First-principles data

crystal; space group; case; experiment; theory; remark; result
tetragonal ZrRhAu₂; P4/mmm, No. 123; -; -; HSE06; -; volume 17.1 Å³ per atom
hexagonal TiSiC₂; P6₃mc, No. 186; -; -; LAK; -; electron effective mass 0.43 electron masses
InP; -; under biaxial strain of +2% in the (110) plane, other dimensions fixed; -; LDA+SOC; -; "energy relative to the unstrained cell 10.03 meV/atom; mean in-plane stress, positive in tension 3.108 GPa"
orthorhombic CsLiTe; Pnma, No. 62; -; -; PET-OMat-S (machine-learned potential); -; "shear modulus (Hill average) 6.79 GPa; Young's modulus (Hill average) 17.01 GPa; Poisson's ratio (Hill average) 0.253; longitudinal speed of sound in a polycrystal 2.386 km/s; transverse speed of sound in a polycrystal 1.372 km/s; elastic Debye temperature 131.5 K"
tetragonal Ta₃W₂Co; P4/mmm, No. 123; -; -; HSE03; -; lowest optical phonon at the zone centre (negative if imaginary) 66.03 cm⁻¹
monoclinic BaGeAs₂O₈; C2/m, No. 12; under biaxial strain of -3% in the (001) plane, other dimensions fixed; -; GW (G0W0@r2SCAN); -; calculated smallest direct gap 6.191 eV
FrOsF6; R-3m; -; -; optB86b-vdW; -; largest spin moment on one atom 2.174 μB
TiAg2; P4/nmm; -; -; HISS; -; bulk modulus 101 GPa
Rb2NaTiOF5; I4mm; -; -; SevenNet-l3i5+D3(BJ) (machine-learned potential); -; formation energy -3.13 eV per atom
rhombohedral Ag₃TiF₇; R3m, No. 160; -1% strain applied along the [11-20] axis; -; HSE06; -; calculated band gap 3.38 eV
tetragonal Sc₂MnAuC; P4/mmm, No. 123; external pressure of 4 GPa; -; r2SCAN; not the ground state; "lattice constant a 4.488 Å; lattice constant c 3.885 Å; density 7.509 g/cm³; mean distance to the nearest neighbour 2.268 Å; shortest distance from C to its first shell of neighbours 1.943 Å; longest distance from C to its first shell of neighbours 1.943 Å"
tetragonal Fe₄TiSi₃; P4/mmm, No. 123; -; -; SevenNet-0 (machine-learned potential); -; "shear modulus (Hill average) 80.01 GPa; Young's modulus (Hill average) 220.4 GPa; elastic constant C11 404.0 GPa; elastic constant C12 223.0 GPa; elastic constant C13 254.8 GPa; elastic constant C33 422.8 GPa"
rhombohedral PbSnTe₂; R3m, No. 160; +1.2% strain applied along the [1-100] axis; -; CHGNet 0.3.0 (machine-learned potential); -; lowest optical phonon at the zone centre (negative if imaginary) 13.85 cm⁻¹
Ti3VC2Ga2; P3m1; -; -; r2SCAN; -; "resistivity from phonons at 300 K (in the basal plane) 26.87 μΩ cm; resistivity from phonons at 300 K (along c) 52.08 μΩ cm; electrons' mean free path at 300 K 8.528 nm"
rhombohedral La₂Ge₂Se; R-3m, No. 166; -; -; LDA; -; volume 24.6 Å³ per atom
D03 Fe₃Ga; Fm-3m, No. 225; -; -; HSE06; without LO-TO splitting; highest zone-center phonon 260 cm⁻¹
A15 Zr₃Sn; Pm-3n, No. 223; -; -; r2SCAN; doubtful; "electron-phonon coupling constant λ 1.125; electrons' mean free path at 300 K 1.175 nm"
MnP-type NiSi; Pnma; +2% biaxial strain in the (100) plane, other dimensions held; NiSi (Pnma): highest zone-centre phonon 398 cm⁻¹ (film, Raman scattering at room temperature); r2SCAN; without LO-TO splitting; highest zone-center phonon 390 cm⁻¹
tetragonal Mg₂PbSiBi₄; I-4, No. 82; -; -; r2SCAN; -; volume 36.2 Å³ per atom
monoclinic In₄AlGaN₆; Pm, No. 6; -; -; SevenNet-0 (machine-learned potential); -; "shear modulus (Hill average) 61.34 GPa; Young's modulus (Hill average) 159.8 GPa; highest zone-centre vibration of the computed cell 627.3 cm⁻¹; energy of mixing from In2GaN3 and In2AlN3 in the Pm structure 0.592 meV/atom; Poisson's ratio (Hill average) 0.303; Vickers hardness (empirical estimate) 9.263 GPa"
cubic TaNb; Fd-3m, No. 227; -; -; HSE06; -; formation energy 0.00 eV per atom
rhombohedral Mg₃Hg₂Te₅; R3m, No. 160; external pressure of 4 GPa; -; PBEsol; -; calculated band gap 0.64 eV
awaruite (Ni₃Fe); -; under biaxial strain of +2.4% in the (001) plane, other dimensions fixed; unstrained Fe0.25Ni0.75 (Pm-3m): ordered moment 3.1 μB (single crystal, for Fe, 300 K, atomically ordered, neutron scattering); optB88-vdW; -; "density of states within about 0.2 eV of the Fermi level 0.833 states/eV per atom; mean Fermi velocity 2.638 10⁵ m/s; spin polarisation near the Fermi level -63.37 %; largest spin moment on one atom 2.886 μB; energy relative to the unstrained cell 16.22 meV/atom; mean in-plane stress, positive in tension 9.075 GPa"
TiAs2S6; R3; +1.5% biaxial strain in the (0001) plane, other dimensions held; -; r2SCANh+SOC; -; calculated band gap 2.16 eV
hexagonal Mg₂RuIn; P6₃/mmc, No. 194; -; -; r2SCAN; -; "density 5.687 g/cm³; mean distance to the nearest neighbour 2.698 Å; lattice constant a 4.621 Å; lattice constant c 8.353 Å; mean distance from the In site to its 3 nearest neighbours 2.668 Å"
rhombohedral Y₂GaTe; R-3m, No. 166; in the La₂GaTe lattice; -; PBEsol; -; phonon-limited resistivity at 300 K 60.7 μΩ cm
β-Co2As2O7; C2/m; -; -; optB88-vdW+U; -; largest spin moment on one atom 2.756 μB
rhombohedral ReAgF₆; R-3, No. 148; -; -; PBEsol; doubtful; lattice constant a 5.392 Å
tetragonal MgGa₂SiN₄; I-42m, No. 121; -; -; r2SCAN; without LO-TO splitting; highest zone-center phonon 808 cm⁻¹
rhombohedral CsBiSeTe; R3m, No. 160; -; -; r2SCAN; -; "density 6.022 g/cm³; mean distance to the nearest neighbour 3.193 Å; lattice constant a 4.482 Å; lattice constant c 26.07 Å; mean distance from the Cs site to its 6 nearest neighbours 3.721 Å"
BaIr3B2; P6/mmm; -; -; PBEsol; -; formation energy -0.39 eV per atom
ZrSe3; P21/m; -; -; r2SCAN+rVV10; doubtful: it includes the strain energy of another functional's geometry; formation energy -1.24 eV per atom